crystal	symmetry	case	functional	remark	result	experiment
GaAl2	P-3m1, #164	-	PBE+D3(BJ)	-	formation energy from the elements 0.01 eV/atom	-
Mo3InTe3	P6_3/m, #176	(0001) plane strained biaxially by +3%	r²SCAN	-	out-of-plane strain ε⊥ for the (0001) orientation -0.557 %	-
Li2CuW2O8	P-1, #2	-	revPBE	-	max. atomic spin moment ms 0.567 μ_B	ordered moment = 0.65 μB (for Cu, at 1.5 K, by neutron diffraction, on a polycrystal)
Co3NiSn2	Amm2	-	PET-OMat-S (machine-learned potential)	without LO-TO splitting	highest-frequency Γ mode without LO–TO splitting 236 cm^-1	-
In2AlAsSb2	P3m1, #156	external pressure of 4 GPa	GGA-PBEsol	-	average volume per atom 28.6 Å³ per atom	-
rock-salt AlN	-	-	PBE+D3	-	average volume per atom 8.3 Å³ per atom	AlN (P63mc): volume = 10.43 Å³/atom (diffraction)
InNbC2	P6_3mc, #186	(11-20) plane strained biaxially by +2.4%	vdW-DF-C09	doubtful	effective mass of electrons 0.65 m0	-
ordered IrGe0.5Si0.5	P2_1, #4	(001) plane strained biaxially by -0.75%	PBE+rVV10L	doubtful	electronic density of states near the Fermi level (within about 0.2 eV) 0.118 states/eV per atom	-
CdSe	P3221	-	PBE+D3(BJ)	-	average volume per atom 24.1 Å³ per atom	CdSe (P63mc): volume = 28.05 Å³/atom (diffraction)
ilmenite-type CaSnO3	-	external pressure of 3 GPa	PET-MAD-S 1.6 (machine-learned potential)	-	average volume per atom 13.1 Å³ per atom	CaSnO3 (R-3) at ambient pressure: volume = 13.29 Å³/atom (diffraction)
SnO	-	2D slab, uniaxial strain of +4.8% parallel to the shortest primitive vector	HSEsol	-	conduction band minimum below the vacuum level 2.23 eV	-
Zr2TiGeO8	Cm, #8	external pressure of 10 GPa	r²SCAN	doubtful	hole eff. mass (directional harmonic avg.) 6.856 m0	-
TeO2	P43212	+0.8% biaxial strain in the (001) plane	HSE06@PBE	-	calculated minimum vertical band gap 3.942 eV	unstrained TeO2 (alpha-TeO2 (paratellurite), P41212): smallest direct gap = 3.79 eV (powder, diffuse reflectance spectroscopy)
Pb5C3Ge2	P3m1, #156	-	MACE-MPA-0 (machine-learned potential)	-	average volume per atom 23.4 Å³ per atom	-
Ag2HgO2	I4/mmm, #139	-	MACE-MPA-0 (machine-learned potential)	without LO-TO splitting	highest-frequency Γ mode without LO–TO splitting 494 cm^-1	-
demicheleite-(Cl) (BiSCl)	-	(001) plane strained biaxially by +1%	r²SCAN	-	effective mass of electrons 0.73 m0	-